We ran PBE on zinc-blende CuCl (space group F-43m) and found that its volume is 20.0 Å³/atom. In experiments on it, the volume is 19.90 Å³/atom (diffraction).
When the α-quartz SiO$_2$ (0001) surface (space group P3$_2$21, no. 154) (5.5 Å slab) is calculated with HSE06@PBE, the theoretical band gap is 5.40 eV. Experimentally, bulk SiO2 (P3121) has a band gap of 8.6 eV (XPS valence edge plus core-level electron energy loss onset).